{"compound": "AgK2Rb2F5 (silver potassium rubidium fluoride)", "space_group": "C2/m, monoclinic", "method": "PBEsol", "calculated minimum vertical band gap [eV]": 2.754}
{"compound": "CsNbO3", "space_group": "P4mm", "method": "HSE06", "calculated minimum vertical band gap [eV]": 3.929}
{"compound": "chalcopyrite MgSiP2", "system": "-2% uniaxial strain along [110]", "method": "DD-r²SCANH", "calculated minimum vertical band gap [eV]": 2.322, "measured": "unstrained MgSiP2 (chalcopyrite, I-42d): band gap 2.34 eV (UV-vis-NIR transmittance)"}
{"compound": "SrZrSeO6", "space_group": "P312", "method": "GW (G0W0 from PBEsol)", "calculated minimum vertical band gap [eV]": 4.127}
{"compound": "LaAgOS", "space_group": "Cmme, orthorhombic", "system": "on the lattice of LaAuOS", "method": "HSE06", "calculated minimum vertical band gap [eV]": 2.696}
{"compound": "chalcopyrite CdGeAs2", "system": "+1.5% uniaxial strain along [110]", "method": "HSE06", "calculated minimum vertical band gap [eV]": 0.392, "E(ε) − E(0) [meV/atom]": 1.612, "applied uniaxial stress (σ > 0 for tension) [GPa]": 1.368, "measured": "unstrained CdGeAs2 (I-42d): band gap 0.57 eV"}
{"compound": "ordered Cs0.5K0.25Rb0.25CaSb", "space_group": "I4mm, tetragonal", "system": "-1.5% uniaxial strain along [100]", "method": "r²SCANh", "calculated minimum vertical band gap [eV]": 2.428}
{"compound": "InTaO4 (indium tantalum oxide)", "space_group": "Cmmm, orthorhombic", "system": "+1% uniaxial strain along [100]", "method": "LDA", "calculated minimum vertical band gap [eV]": 2.462}
{"compound": "BeZn2Se3 (beryllium zinc selenide)", "space_group": "Imm2, orthorhombic", "method": "PBEsol", "calculated minimum vertical band gap [eV]": 1.947}
{"compound": "LiBa4CuC2O10", "space_group": "I-42m, tetragonal", "method": "LDA", "calculated minimum vertical band gap [eV]": 1.524}
{"compound": "LuTaN2O", "space_group": "Ima2", "method": "HSE06", "calculated minimum vertical band gap [eV]": 2.489}
{"compound": "CaHgBr2 (calcium mercury bromide)", "space_group": "R-3m, rhombohedral", "method": "HSE06", "calculated minimum vertical band gap [eV]": 4.146}
{"compound": "InMoO4F", "space_group": "C2/m, monoclinic", "system": "+1.5% uniaxial strain along [001]", "method": "DD-r²SCANH", "calculated minimum vertical band gap [eV]": 7.483}
{"compound": "GaBNAs", "space_group": "P-6m2", "system": "+0.5% biaxial strain in the (0001) plane", "method": "GW (G0W0 from r²SCAN)", "calculated minimum vertical band gap [eV]": 0.608}
{"compound": "Ba2TlTaO6 (barium thallium tantalum oxide)", "space_group": "Fm-3m, cubic", "system": "+1.6% uniaxial strain along [001], other dimensions held", "method": "HSE06", "calculated minimum vertical band gap [eV]": 4.099, "E(ε) − E(0) [meV/atom]": 2.609, "applied uniaxial stress (σ > 0 for tension) [GPa]": 3.405}
{"compound": "B5Bi2As2Sb", "space_group": "R3m", "system": "+2% biaxial strain in the (0001) plane", "method": "B1WC", "calculated minimum vertical band gap [eV]": 0.996}
{"compound": "CdInGaSe2Te2", "space_group": "C2, monoclinic", "system": "at 3 GPa", "method": "SOGGA11", "calculated minimum vertical band gap [eV]": 1.516}
{"compound": "Pb2HfZrO6", "space_group": "P1", "system": "at 3 GPa", "method": "r2SCAN", "calculated minimum vertical band gap [eV]": 3.200}
{"compound": "RbSnAlF6 (rubidium tin aluminum fluoride)", "space_group": "P1, triclinic", "method": "RS-DDH", "calculated minimum vertical band gap [eV]": 8.185}
{"compound": "Rb3SeO4H", "space_group": "P-43m, cubic", "method": "HSE06", "calculated minimum vertical band gap [eV]": 4.628}
{"compound": "AgCuHgSnS4", "space_group": "I-4", "system": "+0.5% biaxial strain in the (100) plane", "method": "B3LYP", "calculated minimum vertical band gap [eV]": 1.021}
{"compound": "ScYO3", "space_group": "R-3", "method": "WC", "calculated minimum vertical band gap [eV]": 4.557}
{"compound": "CaSnAs2O8", "space_group": "C2/m, monoclinic", "method": "DD-RSH-CAM", "calculated minimum vertical band gap [eV]": 6.707}
{"compound": "Sr2HgO2Cl2", "space_group": "C2/m, monoclinic", "system": "-0.5% biaxial strain in the (001) plane", "method": "HSE06", "calculated minimum vertical band gap [eV]": 5.406}